Q: What does PBEsol give for CrCa3N3(001) (Cmcm) (12.5 Å film)?
A: The average DOS within approximately ±0.2 eV of the Fermi level is 0.305 states/eV per atom, the spin polarization near the Fermi level is 34.41 % and the maximum local spin moment is 0.516 Bohr magnetons.

Task: estimate the HSE06@PBE result for TlSe-type TlS(101) (10.2 Å film).
Answer: calculated band gap 2.0 eV
Measurements on bulk TlS (I4/mcm) find a band gap of 0.9 eV.

Task: estimate the PBEsol result for the (010) surface of Fe3PdNi6 (P21/m) (8.1 Å film).
Answer: total magnetic moment per atom 1.3 μB/atom

Task: estimate the PET-MAD-S 1.6 (machine-learned potential) result for a Zn-on-Au substitution (Zn_Au) in SnInAu (P63mc) (1 in 8).
Answer: energy of substitution 0.6 eV

Task: estimate the PBEsol result for a Ni-on-Cr substitution (Ni_Cr) in Pt5Cr (Amm2) (1 in 6) (remark: doubtful).
Answer: net spin magnetization integrated over the cell 0.851 Bohr magnetons

Q: What does optB88-vdW give for CrPdO4(100) (I41md) (9.5 Å film)?
A: The average DOS within approximately ±0.2 eV of the Fermi level is 0.426 states/eV per atom, the spin polarization near the Fermi level is 40.90 % and the maximum local spin moment is 1.696 Bohr magnetons.

Q: What does r2SCAN give for a neutral La vacancy (V_La) in Al7GaLa2 (P-4m2) (30-atom cell)?
A: The average DOS within approximately ±0.4 eV of the Fermi level is 0.386 states/eV per atom.

Q: What does r2SCAN give for a neutral Y-on-Ni antisite (next to 12 Ni, 1 Si and 1 Y) in YNi11Si (C2/m) (26-atom cell)?
A: The average DOS within approximately ±0.4 eV of the Fermi level is 0.941 states/eV per atom, the spin polarization near the Fermi level is -40.66 % and the maximum local spin moment is 0.489 Bohr magnetons.

Q: What does r2SCAN give for CrTl2F6 (P-3m1)?
A: The calculated band gap is 0.0 eV.

Q: What does BEEF-vdW give for a Si-on-O substitution (Si_O) in α-PbO2-type SnO2 (1 in 16)?
A: The calculated largest eigenvalue gap in the neighborhood of the Fermi level is 0.414 eV and the calculated energy gap between occupied and unoccupied states is 0.000 eV.
As measured, SnO2 (Pbcn) has a band gap of 3.74 eV (film, optical transmission).

Q: What does PBEsol give for a neutral B interstitial (B_i) in CoRu2Cr (P4/mmm) (32-atom cell) (remark: doubtful)?
A: The net spin magnetization integrated over the cell is 0.000 Bohr magnetons.

Q: What does HSE06 give for CuMn4S8(001) (F-43m) (13.8 Å film) (remark: not the ground state)?
A: The calculated band gap is 0.0 eV.